First-principles data

Within PBE0, kyawthuite (BiSbO4) is found to have a computed energy gap of 5.0 eV.
Within HSE06+D3, NaBrO3 (P213) is found to have a volume per atom of 14 Å³/atom. In the lab, it shows a volume of 15.09 Å³/atom (diffraction).
Within LDA, Be (P63/mmc) (remark: the same as without the splitting, since it has no polar mode) is found to have a highest Γ phonon frequency (with NAC) of 715 cm^-1.
Within PBE, Ag2WO4 (Pnn2) (remark: without LO-TO splitting) is found to have a highest Γ-point phonon frequency of 856 cm^-1. Measurements on Ag2WO4 (Fd-3m) find a highest zone-centre phonon of 912 cm⁻¹ (powder, micro-Raman).